Nd2Ni4AlSi3 in P-4m2
functional: PET-OMat-S (machine-learned potential)
volume: 16 Å³ per atom

diiron silicide in P-62m
functional: MACE-MPA-0 (machine-learned potential)
volume: 11 Å³ per atom

monoclinic Cu2SiS3, +1.5% biaxial strain in the (001) plane
functional: PET-OMat-S+D3(BJ) (machine-learned potential)
volume: 17 Å³ per atom

Ti2PtTe6 in C2/m, at 6 GPa
functional: rVV10
volume: 25 Å³ per atom

Mg2AgAu3Zn10 in Cm
functional: GGA-PBEsol
volume: 16 Å³ per atom

InAgO in Cmme, at 2.5 GPa
functional: r²SCAN
volume: 17 Å³ per atom

Ge2Bi2Te5 in Cm, -0.8% biaxial strain in the (100) plane
functional: GGA-PBEsol
volume: 31 Å³ per atom

PbHgZn2Se4 in P3m1
functional: SCAN
remark: doubtful: the cell isn't fully relaxed
volume: 28 Å³ per atom

Sr2CdZnO2Se2 in P3m1
functional: SCAN+rVV10
volume: 22 Å³ per atom

WMn2Zn in P4/mmm
functional: HSE12
remark: doubtful
volume: 16 Å³ per atom

TlGeP in P3m1
functional: rSCAN
volume: 26 Å³ per atom

In4GaSb4As in I-4m2
functional: mBEEF
volume: 32 Å³ per atom

Nb2CrB6 in P6/mmm
functional: MACE-MPA-0 (machine-learned potential)
volume: 9 Å³ per atom

Sb3Se4 in R-3m, -3.6% uniaxial strain along [11-20]
functional: vdW-DF
volume: 31 Å³ per atom

RbTaP2O8 in C2/m, +1% uniaxial strain along [001]
functional: PET-MAD-S 1.6 (machine-learned potential)
volume: 16 Å³ per atom

InGaAlSb3 in P3m1
functional: PET-MAD-S 1.6 (machine-learned potential)
volume: 31 Å³ per atom

FeCo2Ga in Fm-3m, at 1.5 GPa
functional: GGA-PBEsol
volume: 11 Å³ per atom
experiment: FeCo2Ga (Fm-3m) at ambient pressure: volume 11.80 Å³/atom (diffraction)

GeSc2Te4 in R3m
functional: rev-vdW-DF2
volume: 29 Å³ per atom

PbO in Fm-3m
functional: GGA-PBEsol
volume: 17 Å³ per atom
experiment: PbO (P4/nmm): volume 19.83 Å³/atom (295 K, diffraction)

MgSe2 in C2/c
functional: PET-OMAD-S (machine-learned potential)
volume: 24 Å³ per atom

B2 PdAl, -0.5% uniaxial strain along [111]
functional: rev-vdW-DF2
volume: 14 Å³ per atom

PdIn8 in I4/mmm
functional: GGA-PBEsol
volume: 24 Å³ per atom

LaLuAl2O6 in P-3m1, at 10 GPa
functional: r²SCAN
volume: 12 Å³ per atom

Sn4Ge2S3Te3 in P2/m, at 3 GPa
functional: vdW-DF3-opt2
volume: 26 Å³ per atom

Ni3AuIn2 in P6/mmm, -1.6% biaxial strain in the (0001) plane
functional: LDA
volume: 16 Å³ per atom

Rb2Pb3Te5 in C2/m
functional: PET-MAD-S 1.6 (machine-learned potential)
volume: 41 Å³ per atom

Cd4Se2STe in P1, P1 order with 60% unlike pairs
functional: GGA-PBEsol
remark: doubtful: it relaxed to a cell whose proportions differ from the given one's by over 8%
volume: 29 Å³ per atom

Sc5Sb4Se in I4/m, +0.75% uniaxial strain along [100]
functional: PET-OMAD-S (machine-learned potential)
volume: 24 Å³ per atom

Pb4GeSi7 in P3m1, at 2 GPa
functional: MACE-MPA-0 (machine-learned potential)
remark: doubtful: it relaxed to a cell whose proportions differ from the given one's by over 8%
volume: 26 Å³ per atom

C10H16N4O4 in P21/c, at 1 GPa
functional: rVV10
volume: 9 Å³ per atom
experiment: C10H16N4O4 (P21/c) at ambient pressure: volume 9.65 Å³/atom (diffraction)

YAl12 in Fm-3m
functional: PET-MAD-S 1.6 (machine-learned potential)
volume: 25 Å³ per atom

C10H6O2 in P-1
functional: rVV10
volume: 10 Å³ per atom